DFT results

trigonal ZnHgS2 in P3m1 by PBE (remark: without LO-TO splitting) -> highest zone-center phonon 307 cm⁻¹
trigonal PrKH2 in P-3m1, at 1.5 GPa by r²SCAN -> magnetic moment 0.81 μB per atom
tetragonal MnRbCs2F5 in P4/mbm by PBE+U -> formation energy -2.83 eV per atom
CaTiO2S in P4/mmm by PBE -> theoretical smallest direct gap 1.291 eV
trigonal PdNa2C2 in P-3m1, at 2.5 GPa by rSCAN -> volume 16.8 Å³ per atom
hexagonal Hf2P in P-62m by r²SCAN -> lattice constant a 7.056 Å, lattice constant c 3.695 Å, density 12.13 g/cm³, mean distance to the nearest neighbour 2.680 Å, shortest distance from P to its first shell of neighbours 2.573 Å, longest distance from P to its first shell of neighbours 2.886 Å
rhombohedral Ge3Si2 in R3m by GFN1-xTB (tight binding) (remark: doubtful: the gap is so narrow that the bands may be inverted) -> electron effective mass 0.31 electron masses
monoclinic VCoPt2Si4 in Pm by PBE -> density 8.940 g/cm³, mean distance to the nearest neighbour 2.400 Å, lattice constant a 5.460 Å, lattice constant b 3.396 Å, lattice constant c 6.135 Å, β of the conventional cell 90.19 °
HfSiO4 in Cmmm by PET-OMat-S (machine-learned potential) (remark: without LO-TO splitting) -> highest zone-center phonon 832 cm⁻¹; vs experiment: HfSiO4 (I41/amd): highest zone-centre phonon 1022 cm⁻¹ (powder, Raman spectroscopy)
calcite-type gallium borate in R-3c by HSEsol -> theoretical smallest direct gap 6.117 eV
GeTe in Ibam by LDA (remark: doubtful: it includes the strain energy of another functional's geometry) -> energy relative to the rocksalt structure 176.5 meV/atom
Zn6B2C3O3 in Pmm2, at 9 GPa by LDA -> density of states within about 0.4 eV of the Fermi level 0.196 states/eV per atom
trigonal NbTiZrN3 in P3m1 by optB86b-vdW -> density of states within about 0.2 eV of the Fermi level 0.401 states/eV per atom
tetragonal Co4Nb3Ti in P4/mmm, +2% biaxial strain in the (001) plane by PBE -> density of states within about 0.2 eV of the Fermi level 1.074 states/eV per atom, spin polarisation near the Fermi level 21.00 %, largest spin moment on one atom 1.275 μB, energy relative to the unstrained cell 8.217 meV/atom, mean in-plane stress, positive in tension 4.006 GPa
rhombohedral HfBa4O6 in R-3c, +0.5% biaxial strain in the (0001) plane by PW91 -> theoretical smallest direct gap 3.040 eV
Cd4TeS3 in P-43m, +2.4% uniaxial strain along [111] by r²SCAN -> lowest optical phonon at the zone centre (negative if imaginary) 47.37 cm⁻¹
rock-salt zinc(II) oxide in Fm-3m, -1.6% biaxial strain in the (001) plane by RPBE (remark: doubtful) -> hole mass (harmonic mean over directions) 0.781 m_e; vs experiment: unstrained ZnO (wurtzite, P63mc): hole mass 0.58 m_e
monoclinic VTi3Na2O9 in C2/m by PBE+U -> largest spin moment on one atom 1.020 μB
monoclinic HfSi3C3Sn in Cm by PBEsol -> density 6.303 g/cm³, mean distance to the nearest neighbour 1.969 Å, lattice constant a 14.31 Å, lattice constant b 3.079 Å, lattice constant c 5.324 Å, β of the conventional cell 110.3 °
monoclinic W2GaCuO8 in P2, +1% biaxial strain in the (010) plane by PBE (remark: doubtful) -> hole mass (harmonic mean over directions) 2.240 m_e
tetragonal VSrSb2 in I4/mmm, +1% biaxial strain in the (110) plane by PBEsol -> volume 26.3 Å³ per atom
cubic Nb (niobium metal) in Fm-3m by PBE -> density of states within about 0.2 eV of the Fermi level 1.535 states/eV per atom, mean Fermi velocity 4.890 10⁵ m/s, energy relative to the P6/mmm structure 122.4 meV/atom
rhombohedral BaSrO2 in R-3m, at 4 GPa by rigid-ion Morse (force field) -> elastic constant C44 63.36 GPa
tetragonal AlSc2YN4 in I-4m2, +1.5% biaxial strain in the (001) plane by revPBE -> electron effective mass 0.25 electron masses
rhombohedral Os2ScY4Mg in R-3m, at 4.5 GPa by PBE -> change in volume -4.740 %
orthorhombic VTi3Si8 in C222 by SevenNet-l3i5 (machine-learned potential) -> volume 13.8 Å³ per atom
shandite-type Pb2Ni3Se2 in R-3m, +1.5% biaxial strain in the (10-10) plane, other dimensions held by PBE -> density of states within about 0.2 eV of the Fermi level 0.543 states/eV per atom, energy relative to the unstrained cell 3.336 meV/atom, mean in-plane stress, positive in tension 1.730 GPa
GaS in R-3m by r²SCAN+D4 -> volume 21.8 Å³ per atom; vs experiment: GaS (P63/mmc): volume 21.57 Å³/atom (diffraction)
cubic TiCsF3 in Pm-3m by PBEsol -> lattice constant a 4.265 Å, density 5.089 g/cm³, mean distance to the nearest neighbour 2.309 Å
rhombohedral SnMg2GeO6 in R3 by PBE0@PBE -> theoretical smallest direct gap 5.431 eV
monoclinic Ti2ZrHfSi4 in Pm by PET-OMat-S (machine-learned potential) -> formation energy -0.81 eV per atom
monoclinic V3MnF14 in C2/m by r²SCAN -> magnetic moment 0.22 μB per atom